First-principles data

Zn₂CsBO₃Cl₂ in R32 by RS-DDH → calculated electronic band gap 7.74 eV
YHBrI in P6₃mc, +1% [0001] uniaxial strain by HSE06+D3 → calculated electronic band gap 4.09 eV
IrNaSe₂ in R3m by PBEsol0 → calculated electronic band gap 2.27 eV
AuV in P4/nmm, keeping the TiAu lattice by DFT (PBEsol) → calculated electronic band gap 0.00 eV
PdPtBr6 in R-3 by SOGGA (remark: doubtful: a missing or small moment may come from starting with too little spin, or none) → calculated electronic band gap 0.00 eV
TiAs in P6̄m2, ε_biax = -2% in the (0001) plane by HSE12s → calculated electronic band gap 0.00 eV; vs measured: unstrained TiAs (P63/mmc): band gap 0 eV (metallic, no gap)
KBrCl₂ in R3̄m by hybrid DFT (HSE06) → calculated electronic band gap 3.67 eV
AgCl in P63/mmc by vdW-DF3-opt1 → calculated electronic band gap 0.74 eV; vs measured: AgCl (Fm-3m): band gap 3.0 eV